DFT results

Within DFT (PBEsol), ZnGePAs(11-20) surface in R3m (7.8 Å thick film) is found to have an E_vac − E_VBM of 5.08 eV.

Within LAK, an atomically thin sheet of Ge2SSe in Pmc21 (2-layer-thick film) (remark: doubtful) is found to have an E_vac − E_VBM of 4.85 eV. Measurements on Ge2SSe (alloy, Pnma) find an ionisation energy of 5.6 eV (XPS).

GaAlP2(11-20) surface in P3m1 (7.8 Å thick film) was studied in DFT (PBE), where its E_vac − E_VBM equals 5.70 eV.

Within PBE+D3(BJ), the (110) surface of antifluorite K2O in Fm-3m (4.5 Å film) is found to have an E_vac − E_VBM of 2.29 eV.

The (11-20) surface of rhombohedral GeSe in R3m (7.8 Å film) was studied in HSE06@PBE, where its E_vac − E_VBM equals 5.06 eV. Experiment gives GeSe (orthorhombic (GeS-type, Pnma)) an ionisation energy of 5.47 eV (photoemission).

Within HSE06@PBE, wurtzite MgTe(10-10) surface in P63mc (12.0 Å thick film) is found to have an E_vac − E_VBM of 6.31 eV.

Within r²SCAN+rVV10, a sheet of Pt2SSe3 in Cm (1 layer) (remark: doubtful) is found to have an E_vac − E_VBM of 6.26 eV.

The (11-20) surface of Sn2CGe in R3m (5.8 Å film) was studied in DFT (LDA), where its E_vac − E_VBM equals 4.58 eV.

An atomically thin sheet of 3R-MoSe2 (layer number N = 1) was studied in DFT (LDA), where its E_vac − E_VBM equals 5.62 eV.

A (10-10) slab of BaCl2 (≈14 Å thick, Cl → F substitution at the outermost Cl sites) was studied in PBE+D3(BJ), where its E_vac − E_VBM equals 6.85 eV.

An atomically thin sheet of HfZrN2I2 in R3m (layer number N = 1) was studied in PBE+D3(BJ) (remark: doubtful), where its E_vac − E_VBM equals 4.98 eV.

An atomically thin sheet of hexagonal MoTe2 (layer number N = 1) was studied in rVV10, where its E_vac − E_VBM equals 5.01 eV. When MoTe2 (P63/mmc) is measured, the ionisation energy is 4.9 eV ((0001) face, photoemission).

An atomically thin sheet of CrOCl in Pmmn (2-layer-thick film) was studied in rev-vdW-DF2, where its E_vac − E_VBM equals 5.80 eV.

Within PW91, In5AlN6(10-10) surface in P31m (15.6 Å thick film) is found to have an E_vac − E_VBM of 5.38 eV.

Within HSE06@PBE, rutile GeO2(001) surface in P42/mnm (5.8 Å thick film) is found to have an E_vac − E_VBM of 9.47 eV.

Within PBE0@PBE, GeSi3(11-20) surface in P3m1 (hydrogen-terminated film, 7.8 Å thick) is found to have an E_vac − E_VBM of 5.54 eV.

Within HSE06@PBE, a (001) slab of Sr2PdO3 (ca. 13 Å thick) is found to have an E_vac − E_VBM of 4.14 eV.

In2GaSb3(11-20) surface in P3m1 (4.5 Å thick film) was studied in DFT (PBEsol), where its E_vac − E_VBM equals 4.84 eV.

Within PBE+D3(BJ), an atomically thin sheet of NaNbCl6 in P21/c (2-layer-thick film) is found to have an E_vac − E_VBM of 7.64 eV.

ZnInAlO4(11-20) surface in R3m (8.2 Å thick film) was studied in hybrid DFT (HSE06), where its E_vac − E_VBM equals 7.01 eV.

Ga3InN4(010) surface in Cm (5.0 Å thick film) was studied in DFT (r2SCAN), where its E_vac − E_VBM equals 5.62 eV.

Sr3P4(010) surface in Fdd2 (4.3 Å thick film) was studied in PBE0@PBE, where its E_vac − E_VBM equals 3.95 eV.

MgPbSSe(11-20) surface in R3m (6.1 Å thick film) was studied in HSE06@PBE, where its E_vac − E_VBM equals 5.00 eV.

A neutral vacant Mn site in a sheet of H2MnO2 (35-atom simulation cell) was studied in r²SCAN+rVV10 (remark: not the ground state), where its E_vac − E_VBM equals 3.10 eV.